RbZn₂I₅ in C2 by HSE06 => E_f -1.05 eV atom⁻¹
PtTa2O6 in P42/mnm by rSCAN (remark: doubtful: it includes the strain energy of another functional's geometry) => E_f -2.31 eV atom⁻¹
C16H11ISe in P1 by r²SCAN+D3(BJ) => E_f 0.01 eV atom⁻¹
LaFeSi₃ in I4mm, [110] axis strained uniaxially by -4.5% by HSE06 => computed energy gap 0.00 eV
Ni6CuCo in P4/mmm by WC (remark: doubtful: it includes the strain energy of another functional's geometry) => E_f 0.01 eV atom⁻¹
Ti₄InP₃ in P6₃/mmc by MVS => computed energy gap 0.00 eV
CoNi2Ga in P4/mmm by PBEsol+SOC => net magnetic moment μ 0.46 Bohr magnetons per atom
MoOs₃ in Pmmn, (100) plane strained biaxially by -0.75% by r²SCAN+SOC => cell volume per atom 14.2 Å³ per atom
PtAg₃Cu₄ in Pmm2, (010) plane strained biaxially by -0.75% by EAM (force field) => elastic strain energy 0.539 meV atom⁻¹, average in-plane stress (tensile positive) -0.823 GPa
Zr2Sn3S4Se6 in P3m1 by HSE06+D3(BJ) => computed lowest direct band-gap energy E_dir 1.558 eV
BaSrTl4Se4 in P2/m by N12 => computed lowest direct band-gap energy E_dir 1.438 eV
MgIn₂SnN₄ in I4̄2m by PBEsol => directionally averaged hole effective mass (harmonic mean) 0.126 mₑ, modulus of rigidity (Hill average) 55.73 GPa, E_VRH 146.5 GPa, elastic stiffness constant C11 170.4 GPa, elastic stiffness constant C12 110.0 GPa
Y₂Cd₃Si₂ in C2/m by LDA (remark: doubtful: it includes the strain energy of another functional's geometry) => E_f -0.49 eV atom⁻¹
Co₂IrNi in P4/mmm by RPA@PBEsol (remark: doubtful: it includes the strain energy of another functional's geometry) => E_f 0.03 eV atom⁻¹
Ca₂CoBiO₆ in C2/m by HSE06 => computed energy gap 2.10 eV
MgHg₂Te₃ in P3̄m1 by HSE06 (remark: doubtful: it includes the strain energy of another functional's geometry) => E_f -0.32 eV atom⁻¹
MoF₆ in P3̄1m, at p = 1 GPa by PET-MAD-S 1.6+D3(BJ) (machine-learned potential) => cell volume per atom 12.8 Å³ per atom; vs experiment: MoF6 (Pnma) at ambient pressure: volume = 14.16 Å³/atom (diffraction)
Li₂SnO₃ in Cmc2₁ by PBEsol => E_f -1.84 eV atom⁻¹
MnNiS₂ in R3̄m by PBEsol (remark: doubtful) => magnetocrystalline anisotropy energy (MAE, easy axis positive) -0.043 meV atom⁻¹, Ku -0.478 MJ/m³
Ca4As2HBr in R-3m by PBEsol => me* 0.62 mₑ
Co3Al2Se6 in R3 by MACE-MPA-0 (machine-learned potential) => elastic stiffness constant C44 13.34 GPa, isotropic Poisson ratio (VRH) 0.329, polycrystalline P-wave velocity 3.820 km/s, transverse elastic wave velocity in the polycrystal 1.928 km/s, elastic-constant Debye temperature TD 229.1 K
Mg3ZnO4 in Cmmm by r2SCAN (remark: doubtful) => directionally averaged hole effective mass (harmonic mean) 1.663 mₑ
NiAs-type NbS, at p = 7.5 GPa by LDA => cell volume per atom 14.5 Å³ per atom; vs experiment: NbS (P63/mmc) at ambient pressure: volume = 15.42 Å³/atom (diffraction)
cubic BaSi₂, (001) plane strained biaxially by +1.2% by SG4 => cell volume per atom 24.7 Å³ per atom; vs experiment: unstrained BaSi2 (P-3m1): volume = 25.20 Å³/atom (diffraction)